How well do first-principles methods describe SrCa2WN4 (Pbca)?

Volume. Calculations give 16.67 Å³/atom with r2SCAN and 16.69 Å³/atom with HSE06. In the lab it is 16.82 Å³/atom (diffraction).